We ran PBE+rVV10L on PbSnO2 in No. 36 and found that its electron band mass is 0.27 mₑ.

We ran SCAN on Al2Cu in No. 123 (remark: doubtful: it includes the strain energy of another functional's geometry) and found that its formation energy from the elements is -0.1 eV per atom. In the lab, Al2Cu (I4/mcm) shows a formation enthalpy of -9.75 kcal/mol (298 K).

We ran HSE06@PBE on Ba2InSbSe5 in Cmc21 and found that its calculated minimum direct energy gap is 1.992 eV.

When LaSc2S4Br in No. 123 is calculated with PBE (remark: doubtful: it includes the strain energy of another functional's geometry), the formation energy from the elements is -1.9 eV per atom.

When TiSi2 in No. 225 is calculated with PBE, the magnetization M is 0.1 μB/atom.

When PtNi2IrGe2Si2 in No. 6 is calculated with PBE (remark: doubtful: it includes the strain energy of another functional's geometry), the formation energy from the elements is -0.4 eV per atom.

When Ta4Al3Ru in No. 229 is calculated with PBE, the near-Fermi-level density of states (DOS, window half-width ≈ 0.2 eV) is 0.922 states/eV per atom.

When m-HfO2 is calculated with HSE06@PBE, the calculated band gap Eg is 5.9 eV. As measured, HfO2 (P21/c) has a band gap of 5.7 eV (monoclinic).

When Na2PdC2 in No. 164 is calculated with PBEsol, the G_VRH is 21.72 GPa, the polycrystalline Young's modulus (Hill) is 56.75 GPa, the second-order elastic constant C11 is 47.18 GPa, the second-order elastic constant C12 is 20.73 GPa and the second-order elastic constant C13 is 16.16 GPa.

We ran LDA on PbGeO2 in No. 8 (at 0.5 GPa) and found that its volume per atom is 16 Å3/atom.

When cristobalite-type AlPO4 in No. 82 is calculated with PBE, the bulk modulus is 20 GPa. As measured, AlPO4 (berlinite, P3121) has a bulk modulus of 36 GPa (single crystal, isothermal, pressure derivative assumed 4, static compression).

We ran optB88-vdW on SbAgF4 in No. 166 and found that its calculated band gap Eg is 2.5 eV.

We ran LDA on Pt2GeNi in Pmn21 (on the lattice of Pt2GeSi) and found that its near-Fermi-level density of states (DOS, window half-width ≈ 0.2 eV) is 0.835 states/eV per atom.

We ran HSE06 on Hf2ZrTiO8 in Cmm2 (-1% uniaxial strain along [100]) and found that its calculated minimum direct energy gap is 4.163 eV.

We ran PET-OMat-S (machine-learned potential) on Sr4As3 in No. 220 and found that its bulk modulus is 34 GPa.

When ordered In0.5Ga0.5N in No. 156 is calculated with PBE, the electron band mass is 0.07 mₑ.

We ran r2SCAN on a two-dimensional crystal of ordered MoS1.5Se0.5 (keeping the Ge2S3Se lattice) and found that its nearest-neighbor distance averaged over all atoms is 2.456 Å, its distance between the outermost atomic planes is 3.283 Å and its ⟨d⟩ from the Mo site to its 6 NNs is 2.504 Å.

We ran PBE on Sc3Cr2Si3 in Cmcm and found that its formation energy from the elements is -0.6 eV per atom.

When TiNbAs2Cl2 in No. 10 is calculated with r2SCAN (remark: doubtful: it includes the strain energy of another functional's geometry), the formation energy from the elements is -0.9 eV per atom.

When willemite-II Si3N4 in I-43d is calculated with PET-MAD-S 1.6 (machine-learned potential), the volume per atom is 10 Å3/atom. Measurements on Si3N4 (P63/m) find a volume of 10.39 Å³/atom (150 K, diffraction).

We ran optB88-vdW+U on MnSe in No. 36 and found that its magnetization M is 0.0 μB/atom.

We ran PET-OMat-S (machine-learned potential) on TaNbCo6Al4 in No. 25 (remark: without LO-TO splitting) and found that its top zone-centre optical mode is 353 1/cm.

When HfZrSi2O8 in No. 82 (-1% [001] uniaxial strain) is calculated with PBEsol, the average transverse strain is 0.248 %.

We ran MACE-MPA-0 (machine-learned potential) on NaMnF3 in No. 221 (remark: not the ground state) and found that its bulk modulus is 62 GPa.

When Li2ZrMoO6 in No. 146 is calculated with PBE, the calculated minimum direct energy gap is 2.743 eV.

We ran LDA on chalcopyrite ZnSiAs2 (remark: without LO-TO splitting) and found that its top zone-centre optical mode is 398 1/cm.

When ReB4 in No. 71 is calculated with MACE-MPA-0 (machine-learned potential), the bulk modulus is 295 GPa.

When Y2ScInN4 in No. 66 is calculated with PBE, the electron band mass is 0.31 mₑ.

We ran PBEsol on rock-salt MgSe in Fm-3m and found that its shear sound speed (polycrystalline) is 3.245 km s⁻¹ and its θD from elastic constants is 392.5 K.

We ran LDA on fluorite-type BaCl2 (+0.75% [001] uniaxial strain) and found that its volume per atom is 30 Å3/atom. Measurements on unstrained BaCl2 (Fm-3m) find a volume of 32.95 Å³/atom (diffraction).

When In2AlSb3 in I-4m2 (+1% biaxial strain in the (001) plane) is calculated with PET-OMat-S (machine-learned potential), the volume per atom is 35 Å3/atom.

We ran PBE on a sheet of VReS4 and found that its calculated band gap Eg is 1.1 eV.